First-principles data

- monoclinic Ti2WC2 in Cm, #8: DFT-PBEsol density of states within about 0.4 eV of the Fermi level 0.366 states/eV per atom
- Al2S2Se in I41md: DFT-PBEsol energy of formation -0.98 eV/atom
- hexagonal Ti2NSb in P6_3/mmc, #194: DFT (LDA) energy of formation -1.35 eV/atom
- monoclinic Pb4S2SeTe in Cm, #8: DFT-PBEsol energy of formation -0.49 eV/atom
- orthorhombic sodium tin bromide in Cmc2_1, #36, +1.5% (010) biaxial strain: rVV10 (remark: without LO-TO splitting) top optical phonon 176 cm-1
- monoclinic La4Ga3Si5 in Cm, #8: DFT-PBEsol energy of formation -0.74 eV/atom
- tetragonal Mg2Ir2P in P4/mbm, #127: DFT-r2SCAN calculated band gap 0.00 eV
- triclinic CdGaAlSSe3 in P1, #1, +2% (001) biaxial strain: HSE12 volume 25.8 Å³/atom
- tetragonal V2Mn3Al in P4/mmm, #123: DFT-r2SCAN (remark: doubtful) density of states within about 0.2 eV of the Fermi level 0.444 states/eV per atom, spin polarisation near the Fermi level 24.83 %, largest spin moment on one atom 3.200 μB
- orthorhombic Co4AlInGaGe in Pmm2, #25: DFT-PBEsol calculated band gap 0.00 eV
- cubic Mg2AuCu in Fm-3m, #225: DFT-r2SCAN (remark: doubtful: two programs disagree under PBEsol) phonon-limited resistivity at 300 K 5.4 μΩ cm
- rhombohedral LiPbF3 in R3m, #160: PET-MAD-S 1.6 (machine-learned potential) elastic constant C11 99.39 GPa, elastic constant C12 32.46 GPa, elastic constant C13 13.61 GPa, elastic constant C33 76.93 GPa, elastic constant C44 -0.35 GPa
- tetragonal MgAgZn2 in P4/mmm, #123: DFT-PBEsol (remark: doubtful) resistivity times mean free path, ρλ (in the basal plane) 7.738 10⁻¹⁶ Ω m²
- orthorhombic Cs2Rb2K3NaS4 in Fmm2, #42: DFT (LDA) hole mass (harmonic mean over directions) 1.520 m_e, energy of mixing from CsRbNa2S2 and CsRbK2S2 in the P4mm structure 10.58 meV/atom
- orthorhombic FeRhPt4 in Amm2, #38: DFT (LDA) density of states within about 0.2 eV of the Fermi level 1.284 states/eV per atom, spin polarisation near the Fermi level 18.85 %, largest spin moment on one atom 3.008 μB
- Li4H2O2BrCl in Pm: DFT-PBEsol volume 11.8 Å³/atom
- hexagonal HfPdSi in P-6m2, #187: DFT-r2SCAN resistivity times mean free path, ρλ (along c) 9.737 10⁻¹⁶ Ω m²
- rhombohedral BaPdInAl in R3m, #160: WC density of states within about 0.2 eV of the Fermi level 0.853 states/eV per atom, mean Fermi velocity 3.772 10⁵ m/s
- HfZrMn4 in F-43m, +1% uniaxial strain along [110]: DFT-PBEsol lowest optical phonon at the zone centre (negative if imaginary) 130.8 cm⁻¹
- rhombohedral SrCaS2 in R-3m, #166, +3% (10-10) biaxial strain: DFT-HSE06 calculated band gap 3.37 eV
- beta-bismuth tantalate: DFT-r2SCAN energy of formation -2.42 eV/atom
- tetragonal Sb4AlNAs4 in I-4, #82: MACE-MPA-0 (machine-learned potential) (remark: doubtful: it relaxed to a cell whose proportions differ from the given one's by over 8%) energy of formation 0.18 eV/atom
- tetragonal Cu2MgGeTe4 in I-42m, #121: DFT-HSE06 calculated band gap 0.98 eV
- trigonal RhCu2 in P-3m1, #164: BEEF-vdW (remark: without LO-TO splitting) top optical phonon 224 cm-1
- rhombohedral CsRb2SbF6 in R3, #146: SevenNet-0 (machine-learned potential) volume 22.9 Å³/atom
- orthorhombic Ga2Al2As3P in Cmm2, #35: DFT-PBEsol shear modulus (Hill average) 42.93 GPa, Young's modulus (Hill average) 108.0 GPa, Poisson's ratio (Hill average) 0.258, Vickers hardness (empirical estimate) 6.482 GPa, longitudinal speed of sound in a polycrystal 5.593 km/s
- davemaoite (calcium metasilicate) in Pm-3m, #221: OFR2 volume 9.1 Å³/atom; vs experimental value: CaSiO3 (P-1): volume = 13.26 Å³/atom (diffraction)
- trigonal HfTi3Si2C6 in P3m1, #156, -1.5% (0001) biaxial strain: DFT-r2SCAN strain normal to the (0001) plane 1.078 %
- monoclinic LaYSc2Ge2O10 in C2, #5: DFT-r2SCAN volume 13.1 Å³/atom
- trigonal SrInGa in P3m1, #156: DFT-PBEsol energy of formation -0.44 eV/atom
- orthorhombic Co4CuAgAl2 in Cmmm, #65: DFT (LDA) (remark: doubtful: it includes the strain energy of another functional's geometry) energy of mixing from Co2CuAl and Co2AgAl in the I4/mmm structure 8.739 meV/atom
- orthorhombic YGaTe3 in Cmc2_1, #36: optB88-vdW hole mass (harmonic mean over directions) 0.329 m_e